Computed values

TiCu₆Al₆ intermetallic (C2/m, #12), neutral carbon at an interstitial site, supercell size: 26 atoms | DFT-r2SCAN | maximum atomic displacement in the host lattice: 0.429 Å
ZnMoO₄ (zinc molybdenum oxide) (P2/c, #13), tin atom occupying a molybdenum lattice site, 1 out of 4 | DFT-PBEsol | calculated energy gap between occupied and unoccupied states: 0.000 eV
copper cobalt sulfide (CuCoS₂), film, in (112̄0) orientation,, slab thickness of about 12 Å, indexed in the ordered cell, Co atoms nearest the surface replaced with Zn | DFT-r2SCAN | vacuum work function: 5.55 eV
Au5Ag4In2 (Pbam), (010) surface, 9.3 Å film | DFT-PBEsol | vacuum work function: 4.52 eV
BiNbO₄ (bismuth orthoniobate) (Cmc2₁, #36), (110)-oriented surface, 7.6 Å thick film | DFT-PBEsol | E_surf: 0.51 J/m^2
Ag₂CuSbSe₄ (I4̄2m, #121) | DFT-r2SCAN | formation enthalpy: -0.16 eV atom⁻¹
Mo₂SSeTe₂ (C2/m, #12), ultrathin sheet, 1L | HSE06+D3 | calculated lowest direct bandgap: 1.894 eV
(112̄0) Ti₄C₂AsP surface (P6̄m2, #187), 6.3 Å thick film | DFT-r2SCAN | density of electronic states g(E) within roughly 0.2 eV on either side of the Fermi level: 0.629 states/eV per atom
magnesium cadmium copper silicide (Mg₃CdCu₆Si₂) (P3m1, #156) | DFT-HSE06 | calculated band gap Eg: 0.00 eV
Nb4GaGe (P4/mcc) | r²SCAN+SOC (remark: doubtful: it includes the strain energy of another functional's geometry) | formation enthalpy: -0.39 eV atom⁻¹
magnesium copper fluoride (Mg₂CuF₈) (C2/m, #12) | DFT-PBEsol (remark: doubtful) | reflectivity R(λ = 589 nm): 17.50 % | optical constant k at λ = 589 nm: 1.000
FeB (Cmcm) | WC | density of electronic states g(E) within roughly 0.4 eV on either side of the Fermi level: 0.782 states/eV per atom | spin polarisation of the electronic states near the Fermi level: -51.33 % | maximum atom-resolved spin moment: 1.167 μB; vs experiment: FeB (Pnma): ordered moment 1.1 μB (for Fe, 4 K, magnetisation)
ZrInAl2 (I-4m2) | DFT-PBEsol | lowest q = 0 optical phonon frequency ν_opt (minus sign if imaginary): 131.7 cm^-1
cesium beryllium bromide (CsBeBr₃) (R3m, #160), selenium atom occupying a bromine lattice site, 1 out of 27 | DFT-HSE06 (remark: doubtful: it relaxed to a cell whose proportions differ from the given one's by over 8%) | calculated largest Eg near the Fermi energy: 2.865 eV | calculated energy gap between occupied and unoccupied states: 1.780 eV | net spin magnetisation per cell: 1 μB | maximum atom-resolved spin moment: 0.407 μB
RaFeTeO₆ (P312, #149), neutral oxygen vacancy, 27-atom host supercell, chemical potentials taken from the elemental phases | DFT-PBEsol (remark: doubtful: the cell isn't fully relaxed) | formation energy E_f: 2.60 eV
LaCrO₄ (lanthanum chromate(V)) (P2₁/c, #14), chlorine atom occupying an oxygen lattice site (site 1 of 4), 1 out of 16 | DFT-HSE06 (remark: doubtful) | calculated largest Eg near the Fermi energy: 2.019 eV
Ta₂Pt₉In intermetallic (P4/mmm, #123), neutral tantalum-on-platinum antisite (site 4 of 4), supercell size: 24 atoms | OFR2 | density of electronic states g(E) within roughly 0.4 eV on either side of the Fermi level: 0.509 states/eV per atom
ytterbium rhodium germanide (Yb₄Rh₇Ge₆) (Im3̄m, #229) | DFT-r2SCAN | density of electronic states g(E) within roughly 0.4 eV on either side of the Fermi level: 1.433 states/eV per atom | spin polarisation of the electronic states near the Fermi level: -58.95 % | maximum atom-resolved spin moment: 0.382 μB
Ag4SnBi (F-43m), In substituting for Bi, 1 in 4 | DFT-r2SCAN | substitution energy E_sub: -0.23 eV
Sr3Ag2Zn2P4 (P-3m1), Sb substituting for P (3-fold site), 1 in 12 | DFT-PBEsol | substitution energy E_sub: 0.71 eV
Co2HfSi2 (I4/mmm), Pt substituting for Co, 1 in 10 | DFT-r2SCAN | substitution energy E_sub: -0.20 eV
Pt3Al (Pm-3m), Ti substituting for Pt, 8.33% Ti | DFT-PBEsol | density of electronic states g(E) within roughly 0.4 eV on either side of the Fermi level: 0.386 states/eV per atom
Ir₃Zn intermetallic (I4/mmm, #139), (100)-oriented surface, 7.6 Å thick film | DFT-r2SCAN | E_surf: 2.65 J/m^2
MgC₂ (magnesium dicarbide) (P4₂/mnm, #136), germanium atom occupying a magnesium lattice site, 1 out of 16 | DFT-r2SCAN | substitution energy E_sub: 4.61 eV
manganese cobalt oxide (MnCoO₄) (C2/m, #12), ultrathin sheet, 3 layers thick | optB86b-vdW (remark: doubtful) | vacuum work function: 7.83 eV
Y3NiIn3Si2 (P31m), neutral Y interstitial, 27-atom cell, from the pure elements | N12 (remark: doubtful: it includes the strain energy of another functional's geometry) | formation energy E_f: 3.67 eV
Ru10SiGe (C2/m) | DFT-r2SCAN | formation enthalpy: 0.05 eV atom⁻¹
FePd2Ni7 (P2/m), Co substituting for Pd, 1 in 6 | DFT-HSE06 | density of electronic states g(E) within roughly 0.4 eV on either side of the Fermi level: 0.310 states/eV per atom | spin polarisation of the electronic states near the Fermi level: -31.16 % | maximum atom-resolved spin moment: 3.414 μB
MgYSc intermetallic (P4/nmm, #129) | DFT-r2SCAN | density of electronic states g(E) within roughly 0.2 eV on either side of the Fermi level: 1.207 states/eV per atom
Ta2Si (Pnma), (100) surface, 6.7 Å film | PET-OMat-S (machine-learned potential) | E_surf: 2.90 J/m^2
Ti₂Nb₄Ni₉ intermetallic (Cm, #8) | MACE-MPA-0 (machine-learned potential) | formation enthalpy: -0.20 eV atom⁻¹
lanthanum cobalt copper carbide (La₂CoCuC) (P4/mmm, #123), platinum atom occupying a copper lattice site, 1 out of 6 | DFT-r2SCAN | substitution energy E_sub: -1.99 eV